Calculated properties

| crystal | space group | theory | remark | mean atomic volume [Å^3/atom] | measured |
|---|---|---|---|---|---|
| Ti₂NbMo₅ | No. 139 | SCAN+rVV10 | - | 15.7 | - |
| MgY₄Zn₂Al | No. 166 | r2SCAN+D3(BJ)-ATM | - | 23.8 | - |
| TaC | P-62m | PBEsol | - | 11.9 | TaC (Fm-3m): volume 11.04 Å³/atom (diffraction) |
| YTlSSe | No. 186 | HSE06 | - | 27.7 | - |
| Pb₃GeSe₆ | No. 6 | rev-vdW-DF2 | - | 27.5 | - |
| MgNi₄Ga₃ | No. 166 | r2SCAN | - | 12.3 | - |
| SnSi₃C₂Ge₂ | No. 42 | GFN1-xTB (tight binding) | doubtful: it relaxed to a cell whose proportions differ from the given one's by over 8% | 16.5 | - |
| CaS₂O₆ | No. 146 | SevenNet-l3i5+D3(BJ) (machine-learned potential) | - | 16.7 | - |